## Mg4Cd4Se5Te3 in Pm, In substituting for Mg (site 2 of 4), 1 in 8
TASK results
remark: doubtful
net μ_spin per cell: 0.999 μ_B

## Rb4KI5 in Immm, neutral K interstitial, 30-atom cell, from the pure elements
r2SCAN+rVV10 results
remark: doubtful: it includes the strain energy of another functional's geometry
defect formation enthalpy ΔHf: 1.6 eV

## Mn2Fe4GeGa in Amm2
SevenNet-0 (machine-learned potential) results
volume: 12 Å³ per atom

## InPd3 in P6_3/mmc, (10-10) surface plane, 9.8 Å film
r²SCAN results
remark: doubtful
mean density of states in a window of roughly ±0.2 eV centred on EF: 0.619 states/eV per atom

## AgScTe2 in R3m, neutral Va_Ag defect, 28-atom cell
LDA results
theoretical width of the largest electronic gap close to EF: 0.326 eV
theoretical E_gap (HOMO-LUMO): 0.000 eV

## CoIrLa6 in R-3
HSE06 results
mean density of states in a window of roughly ±0.2 eV centred on EF: 0.778 states/eV per atom

## TiMg2SiN4 in Pmn2_1
AM05 results
remark: doubtful: it includes the strain energy of another functional's geometry
formation energy from the elements: -1.3 eV per atom

## Sc3SeS2 in Immm, (100) surface plane, 7.4 Å film
r²SCAN results
average nearest-neighbor distance: 2.541 Å
height difference between the highest and lowest nuclei in the film: 5.946 Å
shortest interatomic distance: 2.458 Å

## Nb11Mo in Cmmm, (010) surface, 6.9 Å film
r2SCAN+D3(BJ)-ATM results
theoretical band gap Eg: 0.0 eV

## Cu2NiAsS4 in I-42m, (100) surface, 5.2 Å film
vdW-DF-C09 results
mean density of states in a window of roughly ±0.2 eV centred on EF: 0.351 states/eV per atom

## Pd2Ca2Sr in P4/mbm, (100) surface plane, 3.9 Å film
PBEsol results
remark: doubtful
mean density of states in a window of roughly ±0.2 eV centred on EF: 0.408 states/eV per atom

## GaAlMo4W2 in Pmmm
AM05 results
remark: doubtful: it includes the strain energy of another functional's geometry
formation energy from the elements: -0.2 eV per atom

## OsLiCl6 in C2/m, neutral H_i defect, 32-atom cell
PBE0 results
theoretical E_gap (HOMO-LUMO): 1.086 eV
net μ_spin per cell: 1 μ_B
highest spin magnetic moment among all atomic sites: 1.889 μ_B

## Y5Si3 in P63/mcm, Ir substituting for Si, 1 in 12
OFR2 results
mean density of states in a window of roughly ±0.4 eV centred on EF: 0.661 states/eV per atom

## AuEuAs in P6_3/mmc, (11-20) surface plane, 8.8 Å film
r²SCAN results
theoretical band gap Eg: 0.0 eV
expt.: bulk AuEuAs (P63/mmc): band gap = 0 eV (metallic, no gap)

## Al2Fe3Ge in P6_3/mmc, (10-10) surface plane, 4.2 Å film
PBEsol results
vacuum work function: 4.5 eV

## Ga6Pt4La in P-6m2
SevenNet-0 (machine-learned potential) results
formation energy from the elements: -0.8 eV per atom

## chalcopyrite CuAlSe2 in I-42d, B substituting for Cu, 1 in 8
HSE06 results
remark: doubtful
net μ_spin per cell: 0.000 μ_B

## Pt2IrZr in P4/mmm, neutral Va_Pt defect, 32-atom cell
HSE06 results
mean density of states in a window of roughly ±0.4 eV centred on EF: 0.420 states/eV per atom

## SnIrSe4 in C2/m, freestanding sheet, 2 layers
optB86b-vdW results
vacuum work function: 5.8 eV

## GaNi5Ir2 in Fmmm, (110) surface plane, 6.3 Å film
PBEsol results
theoretical band gap Eg: 0.0 eV

## AgLaSb2 in P4/nmm, (100) surface plane, 4.4 Å film
WC results
remark: doubtful
mean density of states in a window of roughly ±0.2 eV centred on EF: 0.350 states/eV per atom

## Co2Mn3 in C2/c, (001) surface plane, 5.8 Å film
PBEsol+DMFT results
largest lasting magnetic moment of any d shell in the paramagnetic regime: 3.528 μ_B
largest equal-time local magnetic moment of any d shell: 3.688 μ_B

## Cu8Ba4Te5Se3 in Pm
MACE-MPA-0 (machine-learned potential) results
aggregate shear-wave velocity VS: 1.768 km/s
Debye temperature from elastic constants: 201.5 K